DFT results

Crystal; Symmetry; Theory; Atomic volume [Å^3/atom]; observed
Nd₂Si₂O₇; P2₁/c; DFT-r2SCAN; 12.4; Nd2Si2O7 (P212121): volume = 13.84 Å³/atom (diffraction)